Within PET-OMat-S (machine-learned potential), the (111) facet of fluorite-type AuGa2 (thickness t = 10.7 Å) is found to have a surface energy of 0.51 J/m².
A neutral vacancy on the sulfur sublattice (V_S) in orthorhombic CrSBr (space group Pmmn) (supercell size: 36 atoms, reference: pure elements) was studied in rVV10, where its formation energy equals 3.03 eV.
Within GGA-PBEsol, a mercury-for-gallium substitution (Hg_Ga) in wurtzite GaP (substituted fraction x = 1/18) is found to have a lattice constant a of 3.837 Å, a lattice constant c of 6.358 Å, a mean distance from the doped site to its 4 nearest neighbours of 2.483 Å and a change in volume per atom of 1.019 %.
Neutral tin on the silicon site (Sn_Si) (site 1 of 9) in monoclinic ordered Sn0.1Si0.9 (space group Cm) (calculated in a cell of 30 atoms) was studied in r2SCAN+rVV10, where its computed gap between filled and empty levels equals 0.034 eV.
A neutral Zr interstitial in ZrO2 (space group P42/nmc) (48-atom cell) was studied in GGA-PBEsol, where its computed widest gap near the Fermi level equals 2.257 eV and its computed gap between filled and empty levels equals 1.188 eV. In the lab, undoped ZrO2 (tetragonal, P42/nmc) shows a band gap of 5.8 eV.
Within rSCAN, Ba2SrHf3O9 (space group Cmmm) (remark: doubtful) is found to have a hole mass (harmonic mean over directions) of 1.245 m_e.
Within GGA-PBE, the (11-20) facet of rhombohedral Al4C2Si (space group R-3m) (thickness t = 5.3 Å) is found to have a surface energy of 1.22 J/m².
orthorhombic In3Al2As2Sb3 (space group Imm2) was studied in r²SCAN, where its computed band gap equals 0.30 eV.
orthorhombic RbAgB2F8 (space group Amm2) was studied in GGA-PBEsol, where its mean distance from Ag to its 8 nearest neighbours equals 2.721 Å.
Within PBE+D3(BJ), a sheet of In3TeSeS (space group Cm) (2 layers) is found to have a mean distance to the nearest neighbour of 2.636 Å, a height between the outermost atoms of 14.37 Å and a mean spacing of the layers of 8.505 Å.
A film, in (001) orientation, of intermetallic MgCuAl2 (thickness of about 7 Å, with substitution of the outermost Al by Si) was studied in GGA-PBE (remark: doubtful), where its density of states within about 0.2 eV of the Fermi level equals 0.201 states/eV per atom.
Within GGA-PBE, the (10-10) facet of hexagonal intermetallic Na2Pt (space group P63/mmc) (thickness t = 8.5 Å) (remark: doubtful: it includes the strain energy of another functional's geometry) is found to have a surface energy of 0.30 J/m².
Within PW91, the (11-20) facet of rhombohedral GaAlO3 (gallium aluminum oxide) (space group R3c) (thickness t = 9.8 Å) is found to have a computed band gap of 2.32 eV. Experiment gives GaAlO3 (alloy, R-3c) a band gap of 6.45 eV (film, XPS energy-loss onset).
Ta substituting for Zr (6-fold site) in Ba2Zr7O16 (space group R-3) (1 in 7) was studied in RPBE, where its substitution energy equals 2.62 eV.
A neutral barium interstitial (Ba_i) in tetragonal intermetallic BaCu3Ga4 (space group P4/mmm) (calculated in a cell of 32 atoms) was studied in GGA-PBE, where its density of states within about 0.4 eV of the Fermi level equals 0.361 states/eV per atom.
cubic TiPtSi (titanium platinum silicide) (space group F-43m) was studied in GGA-PBE, where its volume equals 17.1 Å³ per atom.
A neutral vacancy on the indium sublattice (V_In) in tetragonal InGaAl2N4 (indium gallium aluminum nitride) (space group P-42m) (calculated in a cell of 64 atoms) was studied in GGA-PBEsol, where its net spin moment of the cell equals 3 μB and its largest spin moment on one atom equals 0.451 μB.
Within PET-OMat-S (machine-learned potential), hexagonal intermetallic RuPt (space group P-6m2) is found to have a formation energy of 0.12 eV per atom.
tetragonal ScTaO4 (scandium tantalum oxide) (space group I-4m2) was studied in r²SCAN, where its volume equals 13.2 Å³ per atom.
Within GGA-PBEsol, the (0001) facet of hexagonal Ce2O3 (thickness t = 11.9 Å) is found to have a spin polarisation near the Fermi level of 97.65 % and a largest spin moment on one atom of 0.913 μB.
Within GGA-PBE, the (11-20) surface of YLuO3 (space group P-3m1) (5.4 Å film) is found to have a mean distance to the nearest neighbour of 2.161 Å, a distance between the film's outermost nuclei of 3.952 Å and a shortest distance between two atoms of 2.042 Å.
An indium-for-tin substitution (In_Sn) (next to 14 Li) in orthorhombic intermetallic Li7Sn2 (space group Cmmm) (substituted fraction x = 1/8) was studied in GGA-PBEsol, where its density of states within about 0.4 eV of the Fermi level equals 0.210 states/eV per atom.
Within PBE+D3, the (100) facet of monoclinic intermetallic AgAl (space group P2/m) (thickness t = 3.7 Å) is found to have a work function of 4.05 eV.
Within vdW-DF2, the (100) facet of orthorhombic In2GaAs2Sb (space group Imm2) (thickness t = 6.5 Å) is found to have an ionization energy of 4.98 eV.
Ga substituting for Al in Ta3AlC2 (space group P63/mmc) (1 in 8) was studied in LDA, where its substitution energy equals 0.02 eV.
Within PBE+rVV10L, a silver-for-titanium substitution (Ag_Ti) in tetragonal intermetallic TiNbRu2 (space group P4/mmm) (+1% equibiaxial strain parallel to (001), Ag doping level 12.5%) (remark: doubtful) is found to have a density of states within about 0.4 eV of the Fermi level of 0.675 states/eV per atom.
Within GGA-PBEsol, a sheet of BiSbSeTe2 (remark: doubtful) is found to have an electron affinity of 4.65 eV.
The (111) facet of cubic intermetallic CrAu3 (space group Pm-3m) (thickness t = 7.0 Å) was studied in r²SCAN, where its magnetic moment equals 1.14 μB per atom.
The (11-20) surface of GaAlP2 (space group P3m1) (9.7 Å film) was studied in PW91 (remark: doubtful: it includes the strain energy of another functional's geometry), where its surface energy equals 0.78 J/m².
The (010) facet of monoclinic ZnWO4 (zinc tungsten oxide) (space group P2/c) (thickness t = 17.5 Å) was studied in HSE06@PBE, where its ionization energy equals 8.47 eV.
monoclinic Ca2Si2AsP2Br3 (space group Cm) was studied in GGA-PBEsol (remark: doubtful: the cell and its end members may not have kept one structure), where its energy of mixing from Ca2Si2As3Br3 and Ca2Si2P3Br3 in the Cm structure equals 6.352 meV/atom.
Sb4S3Te3 (space group Cm) was studied in revPBE+D3 (remark: doubtful: it includes the strain energy of another functional's geometry), where its formation energy equals -0.18 eV per atom.